First-principles data

| Compound | Symmetry | System | measured | Method | Result |
|---|---|---|---|---|---|
| Pt₆SbAsTe₂ | R3m, #160 | - | - | PBEsol | phonon-limited resistivity at 300 K along the best direction, with spin-orbit coupling 18.55 μΩ cm; ratio of the highest to the lowest resistivity by direction, with spin-orbit coupling 5.07; phonon-limited resistivity at 77 K by Ziman's formula, with spin-orbit coupling 5.32 μΩ cm; rise of the phonon-limited resistivity with temperature at 300 K, with spin-orbit coupling 0.345 % per K; Drude lifetime of the electrons at 300 K, with spin-orbit coupling 11.0 fs; plasma energy in PBEsol, with spin-orbit coupling 4.19 eV |
| HfTi2O6 | P42/mnm | - | - | Meep, on r2SCAN with the gap of HSE06 | efficiency of a flat lens's zone at 532 nm 52 % |
| Al₅Zr₂Si | P2₁/m, #11 | - | - | r2SCAN | net magnetic moment 0.0 μB per atom |
| LaCa₂Na₅N₂ | P3m1, #156 | - | - | vdW-DF-cx | volume 29 Å³ per atom |
| HfMo2O8 | R-3m | - | - | r2SCAN+rVV10 | formation energy -2.5 eV per atom |
| Ga₂Tc₄Nb₃ | I4/mmm, #139 | - | - | r2SCAN, harmonic | lowest optical phonon at Γ (negative if imaginary) by r2SCAN 75 cm⁻¹; highest phonon at Γ without the LO shift by r2SCAN 288 cm⁻¹; lowest phonon among the waves that double the cell (negative if imaginary) by r2SCAN 36 cm⁻¹; most imaginary phonon (negative, or 0 if there is none) by r2SCAN 0 cm⁻¹; top of the phonon spectrum by r2SCAN 292 cm⁻¹; mean phonon frequency by r2SCAN 188 cm⁻¹ |
| Rh₄Mo₅Mg₃ | P4/mmm, #123 | - | - | r2SCAN | net magnetic moment 0.0 μB per atom |
| VMgO₂ | Fd3̄m, #227 | - | - | r2SCAN+U | formation energy -2.6 eV per atom |
| PtLu₂O₂ | P3̄m1, #164 | - | - | r2SCAN+rVV10 | density 12.19 g/cm³; energy above competing phases 226 meV/atom; cohesive energy 7.01 eV/atom |
| antifluorite diberyllium boride(210) surface | Fm3̄m, #225 | - | - | r2SCAN | surface energy 1.5 J/m² |
| Ba2CuO3 | C2/m | - | - | r2SCAN+U | shear modulus 35 GPa; Young's modulus 91 GPa |
| Ti₂PbO₆ | C2/m, #12 | - | - | r2SCAN+rVV10 | net magnetic moment 0.0 μB per atom |
| beta-manganese monoselenide | - | - | volume 24.64 Å³/atom (diffraction) | r2SCAN | volume 25 Å³ per atom |
| In₂MgP₁₂N₂₂ | C2/m, #12 | - | - | HSE06 | formation energy -0.5 eV per atom |
| NiReTaB₂(121) surface | Imm2, #44 | treated as non-magnetic | - | PBEsol | surface energy 3.4 J/m² |
| ZnGaO(BO3) | Pnma | carriers: electrons | - | HSE06 with spin-orbit coupling where it matters | mean electron effective mass 0.38 electron masses |
| Sn₄In₄Ca(411) surface | I4/mmm, #139 | - | - | r2SCAN | surface energy 0.3 J/m² |
| PbP | Pmma | (012) surface | - | r2SCAN | work function 4.2 eV |
| SnCu₅Th | Pnma, #62 | - | - | r2SCAN+rVV10 | bulk modulus 131 GPa |
| Nb5TcNi2B6 | Cm | - | - | r2SCAN | calculated band gap 0.0 eV |
| barium digermanate(001) surface | Cmce, #64 | - | - | r2SCAN | surface energy 0.4 J/m² |
| Y₄BaSi₅O₁₇ | P2₁/m, #11 | - | - | HSE06 | volume 13 Å³ per atom |
| 3C-aluminium nitride | - | - | AlN (P63mc): volume 10.43 Å³/atom (diffraction) | r2SCAN | volume 10 Å³ per atom |
| calcium subnitride(0001) surface | R3̄m, #166 | - | Ca2N (R-3m): work function 3.5 eV (photoemission) | r2SCAN | work function 3.5 eV |
| ZnNaBr₃ | R3̄, #148 | - | - | r2SCAN | strongest Raman line above 50 cm⁻¹ 164 cm⁻¹; scattering efficiency of the strongest Raman line above 50 cm⁻¹ 70.9 10⁻⁹ per cm and steradian; scattering efficiency of all the Raman lines above 50 cm⁻¹, longitudinal ones aside 196.7 10⁻⁹ per cm and steradian; share of the strongest Raman line in the spectrum's area 36 %; highest vibration at Γ, without the longitudinal shift 180 cm⁻¹ |
| PbBa₂SbO₆ | C2/m, #12 | - | - | r2SCAN | volume 16 Å³ per atom |
| V₃Ir₂CrO₁₂ | Cmmm, #65 | - | - | r2SCAN+U | density 7.11 g/cm³; energy above competing phases 44 meV/atom; states at Fermi level 0.30 per eV per atom |
| Li3Mn3Sn2 | Cmmm | - | - | r2SCAN | volume 17 Å³ per atom |
| GaCuTeS | Cc, #9 | temperature: 300 | - | Boltzmann equation in r2SCAN | mean lattice thermal conductivity at 300 K by the Boltzmann equation in r2SCAN 8.19 W/(m K); lattice thermal conductivity in its worst direction at 300 K by the Boltzmann equation in r2SCAN 7.14 W/(m K); ratio of the best direction's lattice thermal conductivity to the worst's at 300 K by the Boltzmann equation in r2SCAN 1.28; mean width of the phonons, as a share of their frequency, at 300 K by the Boltzmann equation in r2SCAN 1.90 %; share of the lattice thermal conductivity that is tunnelling between modes at 300 K by the Boltzmann equation in r2SCAN 0.95 % |
| Sn₁₃Te₁₀S₃ | R3, #146 | temperature: 300 | - | Boltzmann equation in PET-MAD, on a structure that the potential relaxed and DFT didn't | mean lattice thermal conductivity at 300 K by the Boltzmann equation in a learned potential 0.90 W/(m K); lattice thermal conductivity in its best direction at 300 K by the Boltzmann equation in a learned potential 0.99 W/(m K); lattice thermal conductivity in its worst direction at 300 K by the Boltzmann equation in a learned potential 0.71 W/(m K); ratio of the best direction's lattice thermal conductivity to the worst's at 300 K by the Boltzmann equation in a learned potential 1.39; mean lattice thermal conductivity with one isotope of each element at 300 K by the Boltzmann equation in a learned potential 0.90 W/(m K); mean width of the phonons, as a share of their frequency, at 300 K by the Boltzmann equation in a learned potential 4.83 % |
| Th₄Ca₂P₅ | R3̄m, #166 | - | - | r2SCAN | calculated band gap 0.0 eV |
| Be₄OsFe₅Si₆ | P4/mmm, #123 | - | - | PBEsol | volume 10 Å³ per atom |